Simulation summary

Task: estimate the DFT (PBEsol) result for WRu4Ag3 (#139).
Answer: elastic constant C33 273.5 GPa, elastic constant C44 124.7 GPa, Poisson's ratio (Hill average) 0.326, longitudinal speed of sound in a polycrystal 5.171 km/s, transverse speed of sound in a polycrystal 2.629 km/s and elastic Debye temperature 357.4 K

Task: estimate the MACE-MPA-0 (machine-learned potential) result for MoCu2 (I4/mmm).
Answer: bulk modulus 169 GPa

Task: estimate the r2SCAN meta-GGA result for orthorhombic PbCl2 (+1.5% shear strain between [010] and [100]) (remark: without LO-TO splitting).
Answer: top optical phonon 223 cm-1

As measured, FeNi2Ga (orthorhombic martensite) has a saturation moment per atom of 0.792 μB (5 K).
Task: estimate the optB86b-vdW result for Heusler FeNi2Ga (spins tetrahedral).
Answer: net moment 0.00 μB/atom

Q: What does SevenNet-l3i5 (machine-learned potential) give for V6WFe (#38)?
A: The shear modulus (Hill average) is 48.34 GPa, the Young's modulus (Hill average) is 134.0 GPa, the Poisson's ratio (Hill average) is 0.386, the longitudinal speed of sound in a polycrystal is 5.536 km/s, the transverse speed of sound in a polycrystal is 2.387 km/s and the elastic Debye temperature is 338.5 K.

Task: estimate the DFT (PBEsol) result for Cd4MgSTe4 (#160).
Answer: volume 32.0 Å³/atom

Q: What does DD-r2SCANH give for KFeF6 (#148)?
A: The calculated band gap is 5.04 eV.

Task: estimate the HSE06+D3(BJ) result for ZrTi2Se6 (#12) (remark: doubtful).
Answer: calculated band gap 0.24 eV

Q: What does DFT (PBEsol) give for CaSiN2 (#129) (remark: doubtful)?
A: The mean electronic relative permittivity is 6.030 and the long-wavelength refractive index (mean over directions) is 2.455.

Q: What does r2SCAN meta-GGA give for Y2FeCoGe4 (#5) (+1.5% biaxial strain in the (001) plane)?
A: The density of states within about 0.4 eV of the Fermi level is 0.676 states/eV per atom, the energy relative to the unstrained cell is 3.648 meV/atom and the mean in-plane stress, positive in tension is 2.274 GPa.

Task: estimate the DD-r2SCANH result for AuS2Cl (#20) (-0.5% uniaxial strain along [100]).
Answer: onset of strong absorption (10 per μm) 2.272 eV, reflectance at 589 nm 32.75 %, refractive index at 589 nm 3.671, extinction coefficient at 589 nm 0.122, refractive index at 193 nm 2.186 and extinction coefficient at 193 nm 0.984

Q: What does rVV10 give for Pt2PdSe6 (#162) (P-31m order with 33% unlike pairs)?
A: The density of states within about 0.4 eV of the Fermi level is 0.364 states/eV per atom and the energy relative to the P-31m order with 67% unlike pairs is 3.522 meV/atom.

Measurements on GaAs (F-43m) find a hole mass of 0.48 m_e (density-of-states).
Task: estimate the r2SCAN+D4 result for wurtzite GaAs.
Answer: hole mass (harmonic mean over directions) 0.149 m_e and median energy of the optical transitions 4.217 eV

Q: What does optB88-vdW give for InGaAlS3 (#8) (remark: doubtful: it includes the strain energy of another functional's geometry)?
A: The energy of formation is -0.85 eV/atom.

Experimentally, unstrained Sr2Zn2As3 (C2/m) has a volume of 23.86 Å³/atom (173 K, diffraction).
Task: estimate the r2SCAN meta-GGA result for Sr2Zn2As3 (#12) (-3.6% biaxial strain in the (001) plane).
Answer: volume 22.9 Å³/atom

Q: What does HSE06 hybrid DFT give for RbAuF6 (R-3) (+0.5% biaxial strain in the (0001) plane)?
A: The calculated band gap is 4.57 eV.

Task: estimate the DFT (PBEsol) result for Sc2ZrNiCu2Al3 (Amm2) (remark: without LO-TO splitting).
Answer: top optical phonon 322 cm-1

When ZnSe (F-43m) is measured, the volume is 22.76 Å³/atom (diffraction).
Task: estimate the MACE-MPA-0+D3(BJ) (machine-learned potential) result for zinc blende ZnSe (#216).
Answer: volume 22.8 Å³/atom

Q: What does HSE06+BSE give for SrSnO3 (P4/mbm)?
A: The reflectance at 589 nm is 12.02 % and the refractive index at 589 nm is 2.061.

Task: estimate the PET-OMat-S (machine-learned potential) result for Fe3B (#62) (+1% biaxial strain in the (010) plane).
Answer: volume 9.9 Å³/atom

Task: estimate the DFT (PBEsol) result for CaIrNi (#74).
Answer: reflectance at 589 nm 65.72 %, refractive index at 589 nm 2.398, extinction coefficient at 589 nm 4.054, refractive index at 193 nm 1.361 and extinction coefficient at 193 nm 1.798

Task: estimate the r2SCAN+D3(BJ) result for TaZr2S2Se4 (P3m1) (on the lattice of TaMo2S2Se4).
Answer: calculated band gap 0.00 eV

Q: What does DFT-LDA give for RuPdAs (#216) (on the lattice of RuPdP)?
A: The density of states within about 0.2 eV of the Fermi level is 0.378 states/eV per atom and the mean Fermi velocity is 7.396 10⁵ m/s.

Q: What does r2SCAN meta-GGA give for HgPbZn2S3Se (#8)?
A: The volume is 26.1 Å³/atom.